DFT results

RbAlSe2O8 in P-3m1 was studied in PBEsol, where its cell volume per atom equals 16 Å^3/atom.
CrCo2Ge in P4/mmm was studied in WC, where its D(E) averaged from about 0.2 eV below to about 0.2 eV above EF equals 0.495 states/eV per atom, its avg. Fermi velocity vF equals 2.462 10⁵ m/s, its spin polarization near the Fermi level equals 91.94 % and its largest atomic spin magnetic moment equals 1.971 μ_B.
SrAg2GeS2Se2 in P2_12_12, #18 was studied in PET-OMAD-S (machine-learned potential), where its shear sound speed (polycrystalline) equals 1.690 km s⁻¹ and its Debye temperature ΘD from the average sound velocity equals 197.8 K.
Within PBEsol, TiV2AlC2 in P6_3/mmc, #194 (remark: without LO-TO splitting) is found to have a top zone-centre optical mode of 695 cm^-1.
Within r²SCAN+rVV10, Pb2CaB6O12 in R-3, #148 (-1.5% (0001) biaxial strain) is found to have a cell length a of 6.949 angstrom, a lattice constant c of 17.17 angstrom, a density ρ of 4.936 g cm⁻³, a mean nearest-neighbor separation of 1.509 angstrom, a shortest bond length from B to its first coordination sphere of 1.328 angstrom and a distance from boron to the furthest atom in its first coordination sphere of 1.397 angstrom.
BaCuTiH6 in F-43m was studied in PBEsol, where its D(E) averaged from about 0.2 eV below to about 0.2 eV above EF equals 0.852 states/eV per atom, its spin polarization near the Fermi level equals 87.27 % and its largest atomic spin magnetic moment equals 0.700 μ_B.
Within PBEsol, V6CrOsRu4 in Immm, #71 is found to have a cell length a of 4.170 angstrom, a b-axis lattice constant of 5.925 angstrom, a lattice constant c of 12.57 angstrom, a density ρ of 10.18 g cm⁻³ and a mean nearest-neighbor separation of 2.515 angstrom.
CePt in Cmcm, #63 was studied in r2SCAN, where its D(E) averaged from about 0.2 eV below to about 0.2 eV above EF equals 2.573 states/eV per atom, its avg. Fermi velocity vF equals 1.588 10⁵ m/s, its spin polarization near the Fermi level equals 68.35 % and its largest atomic spin magnetic moment equals 0.724 μ_B.
Within PBEsol, VNiSi3 in Cmmm (remark: without LO-TO splitting) is found to have a top zone-centre optical mode of 550 cm^-1.
HfZr2STe5 in Cm, #8 (-1% (001) biaxial strain) was studied in rev-vdW-DF2, where its calculated bandgap equals 0.0 eV.
C10H4I2N4S4 in P2_1/c, #14 was studied in rVV10, where its directional harmonic mean hole mass ⟨1/mh*⟩⁻¹ equals 0.848 m0, its Hill-averaged shear modulus GH equals 4.60 GPa, its Young's modulus (Voigt–Reuss–Hill average) equals 12.36 GPa and its VRH Poisson's ratio equals 0.345.
Within PET-OMAD-S (machine-learned potential), In2Sn7 in P-31m, #162 (+0.5% (0001) biaxial strain) is found to have a strain-induced change in total energy of 0.248 meV per atom and an average in-plane stress (tensile positive) of 0.302 GPa.
SrNiSb2O6 in R3 (on the lattice of SrPdSb2O6) was studied in r²SCANh, where its largest atomic spin magnetic moment equals 1.714 μ_B.
Within r2SCAN, V2PdAgS4 in P312, #149 is found to have a calculated bandgap of 0.0 eV.
Within LDA (VWN), TaTiRu2 in P4/mmm, #123 is found to have a D(E) averaged from about 0.2 eV below to about 0.2 eV above EF of 1.073 states/eV per atom and an avg. Fermi velocity vF of 3.091 10⁵ m/s.
When SiO2 (P3221) is measured, the volume is 12.56 Å³/atom (diffraction). Within MACE-MPA-0 (machine-learned potential), SiO2 in C2/m, #12 is found to have a cell volume per atom of 8 Å^3/atom.
Within r2SCAN, Sr4Hg3Ga in Pmm2, #25 is found to have a Debye temperature ΘD from the average sound velocity of 124.8 K.
Within PBEsol, W4Cr3 in R-3m, #166 (remark: without LO-TO splitting) is found to have a top zone-centre optical mode of 267 cm^-1.
Within MGGAC, beta-KrF2 in P4_2/mnm, #136 (at 8 GPa) is found to have a calculated bandgap of 3.6 eV.
MgCd3S2TeSe in Pm, #6 was studied in r2SCAN, where its density ρ equals 4.697 g cm⁻³, its mean nearest-neighbor separation equals 2.564 angstrom, its cell length a equals 7.005 angstrom, its b-axis lattice constant equals 4.299 angstrom, its lattice constant c equals 7.422 angstrom and its β (conventional cell) equals 90.13 deg.
Within r2SCAN, In2GaAl2Sb5 in I-4m2, #119 is found to have a cell length a of 4.476 angstrom, a lattice constant c of 31.53 angstrom, a density ρ of 5.058 g cm⁻³ and a mean nearest-neighbor separation of 2.724 angstrom.
Within MS1, BaCuZn2 in Cmcm, #63 is found to have a formation energy per atom of -0.2 eV/atom.
Experimentally, C11H8BrN3O (P-1) at ambient pressure has a volume of 11.07 Å³/atom (298 K, diffraction). C11H8BrN3O in P-1 (at 4 GPa) was studied in PET-OMat-S+D3(BJ) (machine-learned potential), where its cell volume per atom equals 9 Å^3/atom.
SnPt2S2Se4 in P3m1, #156 (under uniaxial strain of +1.5% in the [0001] direction, other dimensions fixed) was studied in LDA, where its D(E) averaged from about 0.2 eV below to about 0.2 eV above EF equals 0.110 states/eV per atom.